Simulation summary

Compound & Symmetry & measured & Theory & Remark & Result \\
\hline
MgGa2Se4 & P-42m & - & PBEsol & - & C33 50.48 GPa; C44 21.86 GPa; VRH Poisson's ratio 0.293; polycrystalline longitudinal sound velocity 3.808 km s⁻¹; speed of sound (shear waves, polycrystal) 2.059 km s⁻¹; θD^el 234.4 K \\
TiNiCuSi2 & I-4m2 & - & PBEsol & - & C33 298.0 GPa; C44 78.21 GPa; isotropically averaged Drude plasma energy 4.060 eV; bare in-plane plasma frequency ωp,ab 4.099 eV; unscreened plasma frequency along c 3.980 eV; ρ × λ (directional average) 13.69 10⁻¹⁶ Ω m² \\
MoSnSSe3 & P3m1 & - & rVV10 & - & C33 43.33 GPa; C44 4.23 GPa; VRH Poisson's ratio 0.352 \\
Ga2SbSe4 & I4/m & - & HSE06 & - & C33 77.83 GPa; C44 5.83 GPa; VRH Poisson's ratio 0.207; polycrystalline longitudinal sound velocity 2.539 km s⁻¹; speed of sound (shear waves, polycrystal) 1.544 km s⁻¹; θD^el 169.3 K \\
intermetallic Sc2Ag3 & I4/mmm & - & PBEsol & - & C33 135.8 GPa; C44 49.71 GPa; VRH Poisson's ratio 0.342 \\
Zr3VC2N2 & R-3m & - & PBEsol & not the ground state; doubtful & C33 470.8 GPa; C44 195.2 GPa; VRH Poisson's ratio 0.224; polycrystalline longitudinal sound velocity 8.498 km s⁻¹; speed of sound (shear waves, polycrystal) 5.069 km s⁻¹; θD^el 742.2 K \\
BaIr2As2 (barium iridium arsenide) & I4/mmm & Debye temperature 202 K (polycrystal, calorimetric, T³ term of the heat capacity) & rev-vdW-DF2 & - & C33 101.8 GPa; C44 25.81 GPa; VRH Poisson's ratio 0.306; polycrystalline longitudinal sound velocity 3.754 km s⁻¹; speed of sound (shear waves, polycrystal) 1.984 km s⁻¹; θD^el 236.6 K \\
rubidium tellurate & I4/mmm & - & PBEsol & - & C33 75.41 GPa; C44 15.92 GPa; VRH Poisson's ratio 0.250; polycrystalline longitudinal sound velocity 4.486 km s⁻¹; speed of sound (shear waves, polycrystal) 2.590 km s⁻¹; θD^el 338.1 K \\